Simulation summary

- Sn$_2$CGe (R3m): r2SCAN (remark: doubtful) avg. Fermi velocity v$_F$ 4.432 10⁵ m/s
- hexagonal close-packed molybdenum: PBEsol (remark: doubtful) avg. Fermi velocity v$_F$ 5.138 10⁵ m/s
- titanium monosulfide (P$\bar{6}$m2): PBEsol avg. Fermi velocity v$_F$ 2.207 10⁵ m/s
- L10 NiCu (P4/mmm): LDA avg. Fermi velocity v$_F$ 2.967 10⁵ m/s
- Cu3Au-type PtCu$_3$, cell parameters taken from PtNi$_3$: r2SCAN (remark: doubtful) avg. Fermi velocity v$_F$ 6.558 10⁵ m/s
- hexagonal close-packed zinc, uniaxial strain ∥ [0001]: +2%: TPSS (remark: doubtful) avg. Fermi velocity v$_F$ 14.57 10⁵ m/s
- AgAlNCl (R3m): vdW-DF-cx (remark: doubtful) avg. Fermi velocity v$_F$ 2.283 10⁵ m/s
- AuAgIn (R3m): LDA (VWN) (remark: doubtful) avg. Fermi velocity v$_F$ 9.524 10⁵ m/s
- AuGaSSe (Cm), (001) plane strained biaxially by +1%: PBE+D3(BJ) avg. Fermi velocity v$_F$ 2.855 10⁵ m/s, E(ε) − E(0) 1.664 meV atom⁻¹, ⟨σ$_∥$⟩ (tension positive) 1.303 GPa
- Pt$_2$CuAl (P4/mmm), uniaxial strain ∥ [001]: +2.4%: PBEsol (remark: doubtful) avg. Fermi velocity v$_F$ 5.518 10⁵ m/s
- indium arsenide (P4/mmm), cell parameters taken from InSb: PBEsol (remark: doubtful) avg. Fermi velocity v$_F$ 10.47 10⁵ m/s
- HfZrN$_2$ (P$\bar{6}$m2), (0001) plane strained biaxially by -1%: rSCAN (remark: doubtful) avg. Fermi velocity v$_F$ 4.872 10⁵ m/s
- EuTe (Fm-3m), +2% uniaxial strain along [111]: PBE avg. Fermi velocity v$_F$ 1.637 10⁵ m/s, maximum local spin moment 6.797 μB; vs observed: unstrained EuTe (NaCl type, Fm-3m): ordered moment 6.94 μB (for Eu, extrapolated to 0 K)
- NiAg$_3$ (P4/mmm), uniaxial strain ∥ [110]: -0.5%: PBEsol avg. Fermi velocity v$_F$ 5.405 10⁵ m/s, E(ε) − E(0) 0.083 meV atom⁻¹, uniaxial stress σ (positive in tension) -0.353 GPa
- Nb3Sn (Pm-3m), -0.5% biaxial strain in the (111) plane: PBEsol (remark: doubtful) avg. Fermi velocity v$_F$ 3.042 10⁵ m/s
- CoFe (Pm$\bar{3}$m): rSCAN (remark: doubtful) avg. Fermi velocity v$_F$ 7.020 10⁵ m/s
- MgIn$_3$ (P4/mmm), Cmmm starting structure: LDA (remark: doubtful) avg. Fermi velocity v$_F$ 9.608 10⁵ m/s
- TaNbP2 (Pmm2): LDA (remark: doubtful) avg. Fermi velocity v$_F$ 3.351 10⁵ m/s
- indium monoselenide (P6$_3$/mmc): PBE+rVV10L (remark: doubtful) avg. Fermi velocity v$_F$ 6.356 10⁵ m/s
- HfTiC2 (Cmmm): LDA (remark: doubtful) avg. Fermi velocity v$_F$ 5.669 10⁵ m/s
- AuSbSe2 (C2/m): PBE (remark: doubtful) avg. Fermi velocity v$_F$ 8.654 10⁵ m/s
- WMoN$_2$ (P3m1), (10$\bar{1}$0) plane strained biaxially by +2%: revPBE (remark: doubtful) avg. Fermi velocity v$_F$ 3.456 10⁵ m/s
- TaSiC$_2$ (Pmm2): r2SCAN (remark: doubtful) avg. Fermi velocity v$_F$ 3.965 10⁵ m/s
- CoAg$_3$ (Pmm2), uniaxial strain ∥ [100]: +3%: PBEsol (remark: doubtful) avg. Fermi velocity v$_F$ 2.429 10⁵ m/s
- NiFe (P$\bar{6}$m2): PBEsol avg. Fermi velocity v$_F$ 3.327 10⁵ m/s, spin polarization near E$_F$ -47.54 %, maximum local spin moment 2.429 μB; vs observed: NiFe (alloy, Fm-3m): ordered moment 2.6 μB (for Fe, neutron diffuse scattering)
- full-Heusler Co$_2$MnSi: WC avg. Fermi velocity v$_F$ 5.354 10⁵ m/s, maximum local spin moment 2.851 μB; vs observed: ordered moment 3.57 μB (Heusler, for Mn)
- TiCo2Hg (Fm-3m): PBEsol avg. Fermi velocity v$_F$ 2.766 10⁵ m/s
- LaIn3 (Pm-3m): LDA (remark: doubtful) avg. Fermi velocity v$_F$ 5.869 10⁵ m/s
- SnSiGe$_2$ (Pmm2): LDA avg. Fermi velocity v$_F$ 10.39 10⁵ m/s
- AgInSn (Cm), (010) plane strained biaxially by +2%: r2SCAN (remark: doubtful) avg. Fermi velocity v$_F$ 10.40 10⁵ m/s
- Nb$_2$CuAl (Pmmm), (001) plane strained biaxially by -0.5%: BLYP (remark: doubtful) avg. Fermi velocity v$_F$ 3.488 10⁵ m/s
- NaPb (P4/mmm): PBEsol (remark: doubtful) avg. Fermi velocity v$_F$ 10.67 10⁵ m/s